DFT results

ordered Pb2HgSe2Te0.5S0.5 (space group Cm)
functional: DFT-r2SCAN
remark: without LO-TO splitting
highest Γ-point phonon frequency: 206 cm⁻¹

Ti5Ru3 (space group P4/mmm)
functional: DFT (LDA)
electronic density of states near the Fermi level (within about 0.2 eV): 0.670 states/eV per atom

LiIBr2 (space group P6_3/mmc)
functional: rev-vdW-DF2
computed band gap Eg: 0.42 eV

Sr3OTe2 (space group P-3m1)
functional: DFT (LDA)
volume per atom: 27.7 Å3/atom

Ga2AlPN2 (space group Imm2)
functional: DFT-r2SCAN
formation energy per atom: -0.58 eV/atom

ordered TiS0.5Se0.5Te (space group P3m1)
functional: LDA+SOC
electronic density of states near the Fermi level (within about 0.4 eV): 0.556 states/eV per atom

MgIn4As4Se (space group R3m)
functional: evGW0@r2SCAN
computed band gap Eg: 0.63 eV

ordered Al2Zr0.5Ti0.5O5 (space group Amm2)
functional: MACE-MPA-0 (machine-learned potential)
bulk elastic modulus: 163 GPa

ordered Zn0.4Cd0.6Se0.2S0.8 (space group Cm)
functional: DFT-PBEsol
remark: doubtful
⟨ε∞⟩: 6.586
static refractive index n(0) averaged over directions: 2.566

Mo2NiGa (space group F-43m), with the lattice vectors of Fe2NiGa
functional: PET-OMat-S (machine-learned potential)
remark: without LO-TO splitting
highest Γ-point phonon frequency: 305 cm⁻¹

LuSc3C2Cl4 (space group Pm)
functional: r2SCAN+D3(BJ)
average distance from Lu to its 6 nearest neighbors: 2.518 Å
average distance from Sc to its 6 nearest neighbors: 2.470 Å

chalcopyrite-type ZnSnSb2, -2% axial strain in the [110] direction
functional: DFT-PBEsol
E(ε) − E(0): 2.529 meV atom⁻¹
σ (uniaxial, tension positive): -1.363 GPa

Au2CuAl (space group P4/mmm), with the lattice vectors of Pt2CuAl
functional: DFT-r2SCAN
electronic density of states near the Fermi level (within about 0.2 eV): 0.262 states/eV per atom
mean Fermi speed: 11.63 10⁵ m/s
directionally averaged bare plasma frequency: 8.793 eV
free-carrier plasma energy in the ab plane: 8.762 eV
intraband plasma energy for polarisation parallel to the c axis: 8.854 eV
orientation-averaged ρλ product: 8.018 10⁻¹⁶ Ω m²

CaZnSi (space group I41md)
functional: SevenNet-l3i5 (machine-learned potential)
bulk elastic modulus: 60 GPa

NdCu2Ge2 (space group I4/mmm)
functional: DFT-PBEsol
magnetization M: 0.66 μB/atom

ordered Hg0.5Zn0.5SnP2 (space group I-4)
functional: HSEsol
computed minimum direct energy gap: 1.100 eV
directionally averaged hole effective mass (harmonic mean): 0.158 m₀

Mg2AsH (space group R-3m)
functional: vdW-DF
G_Hill: 22.30 GPa
Young's modulus (Voigt–Reuss–Hill average): 56.56 GPa
stiffness matrix element C11: 86.09 GPa
stiffness matrix element C12: 18.45 GPa
stiffness matrix element C13: 19.16 GPa

Sr2MgCrO6 (space group I4/m)
functional: M06-SX
computed band gap Eg: 1.73 eV

Cd3STe2 (space group Imm2)
functional: PBEsol+D4+SOC
wavenumber of the lowest-lying optical phonon at the Brillouin zone centre (negative if imaginary): 32.96 cm⁻¹

AgHg2BS4 (space group I-4), with the lattice vectors of AgHg2BSe4
functional: DFT-PBEsol
wavenumber of the lowest-lying optical phonon at the Brillouin zone centre (negative if imaginary): 24.11 cm⁻¹

anatase TiO2 (space group I41/amd), +1.5% uniaxial strain along [100], other dimensions held
functional: DFT-PBEsol
remark: without LO-TO splitting
highest Γ-point phonon frequency: 606 cm⁻¹
measured: unstrained TiO2 (anatase, I41/amd): highest zone-centre phonon 639 cm⁻¹ (powder, Raman)

CsRbGeBr4 (space group I4mm), +2% biaxial strain in the (110) plane
functional: r2SCAN+D3(BJ)-ATM
E(ε) − E(0): 2.927 meV atom⁻¹
avg. in-plane stress (+ = tension): 0.607 GPa

ordered Sn0.875Si0.125 (space group R3m), (11-20) plane strained biaxially by +1.5%
functional: GFN1-xTB (tight binding)
wavenumber of the lowest-lying optical phonon at the Brillouin zone centre (negative if imaginary): 24.73 cm⁻¹

orthorhombic LaScO3 (space group Pnma), -0.8% biaxial strain in the (001) plane
functional: DFT-r2SCAN
E(ε) − E(0): 1.473 meV atom⁻¹
avg. in-plane stress (+ = tension): -2.238 GPa